Calculated properties

- CaMnNH in R-3m: r2SCAN+rVV10 E_f -0.72 eV per atom
- K-Zn-Bi compound K₄ZnBi₂ in C222₁: r2SCAN+rVV10 E_f -0.47 eV per atom
- Nb-Al compound NbAl₃ in I4/mmm: r2SCAN E_f -0.40 eV per atom
- cobalt oxide (CoO) in P6₃/mmc: r2SCAN+U+rVV10 E_f -1.11 eV per atom [measured: CoO (cubic, Fm-3m): formation enthalpy = -239.3 kJ/mol (298 K)]
- rubidium gold antimonide (Rb₃Au₃Sb₂) in R3̄m: HSEsol E_f -0.47 eV per atom
- LiAlSeCl₂ in Cc: r2SCAN+rVV10 E_f -1.65 eV per atom
- Mg₂(SO₄)(TeO₃) in P1: r2SCAN E_f -1.97 eV per atom
- Pr-Zn compound Pr₂Zn₃ in Immm: PBE E_f -0.27 eV per atom
- Ag2MnCl6 in P-31m: r2SCAN+U E_f -0.85 eV per atom
- FeCoSi in P-3m1: PBE E_f -0.40 eV per atom
- cesium lead telluride (Cs₂PbTe₂) in Cmc2₁: PBE E_f -0.81 eV per atom
- CrF2 in P-1: r2SCAN E_f -2.70 eV per atom [measured: CrF2 (P21/c): formation enthalpy = -780.7 kJ/mol (298.15 K, critical assessment of measured equilibria)]
- Ba₂CoO₃I in P4/nmm: r2SCAN+U+rVV10 E_f -2.17 eV per atom
- Sc-Co compound Sc₂Co in I4/mcm: r2SCAN E_f -0.13 eV per atom [measured: formation enthalpy = -80.2 kJ/mol (give or take 0.02, by direct synthesis calorimetry)]
- tungsten cobalt boride (W₂CoB₂) in Immm: r2SCAN E_f -0.42 eV per atom
- (H₃O)Br·H₂O in P1: optB86b-vdW E_f -0.86 eV per atom